Calculated properties

CdZn5O6 [P3m1] by optB88-vdW -> computed widest band gap in the vicinity of the Fermi level 0.279 eV, computed HOMO-LUMO gap 0.279 eV
aluminum nitride (AlN) [F-43m], P_N defect, 1/27 substitution by HSE06@PBE -> computed widest band gap in the vicinity of the Fermi level 3.362 eV, computed HOMO-LUMO gap 3.362 eV [expt.: undoped AlN (zincblende, F-43m): band gap 5.34 eV]
ordered Ge0.5Si2.5N4 [F-43m], Vac_N (q = 0) defect (next to 4 Si), 28 atoms per supercell by PBEsol (remark: doubtful) -> computed widest band gap in the vicinity of the Fermi level 1.204 eV
iron(III) niobate (FeNbO4) [F222] by HSE06 -> computed widest band gap in the vicinity of the Fermi level 2.772 eV, computed HOMO-LUMO gap 2.772 eV, maximum atom-resolved spin moment 4.005 μ_B [expt.: FeNbO4 (alloy, Pbcn): band gap 2.08 eV (photoelectrochemical spectral response)]
paratellurite (tellurium dioxide), F_O defect, 1/16 substitution by PBE -> computed widest band gap in the vicinity of the Fermi level 1.094 eV, computed HOMO-LUMO gap 0.607 eV [expt.: undoped TeO2 (α, P41212): optical gap 3.75 eV]
β′-molybdenum(VI) oxide by PBEsol -> computed widest band gap in the vicinity of the Fermi level 1.346 eV, computed HOMO-LUMO gap 1.346 eV [expt.: MoO3 (orthorhombic alpha-MoO3, Pnma): band gap 3.2 eV]
Al2CS [R3m], P_S defect, 1/7 substitution by PBE -> computed widest band gap in the vicinity of the Fermi level 1.118 eV, computed HOMO-LUMO gap 0.000 eV
periclase (magnesium oxide), Zn_Mg defect, 1/16 substitution by GLLB-SC -> computed widest band gap in the vicinity of the Fermi level 7.583 eV, computed HOMO-LUMO gap 7.583 eV [expt.: undoped MgO (rock-salt, Fm-3m): band gap 7.8 eV (approximate)]
BaCaTi2O6 [Amm2] by r²SCAN -> computed widest band gap in the vicinity of the Fermi level 2.555 eV, computed HOMO-LUMO gap 2.555 eV
Cs2Rb2Cl3Br [Pmm2], Vac_Cs (q = 0) defect (site 2 of 2), +0.8% biaxial strain in the (100) plane ({110} in the parent tetragonal cell), 32-atom supercell by HSE06+D3(BJ) -> computed widest band gap in the vicinity of the Fermi level 5.496 eV, computed HOMO-LUMO gap 0.201 eV, net spin magnetisation per cell 1 μ_B, maximum atom-resolved spin moment 0.113 μ_B
Al3NP2 [C222] by HSE06 -> computed widest band gap in the vicinity of the Fermi level 0.780 eV, computed HOMO-LUMO gap 0.780 eV
alpha-thorium silicate, Vac_Th (q = 0) defect, 36 atoms per supercell by HSE06 -> computed widest band gap in the vicinity of the Fermi level 4.401 eV, computed HOMO-LUMO gap 1.477 eV, net spin magnetisation per cell 4 μ_B, maximum atom-resolved spin moment 0.402 μ_B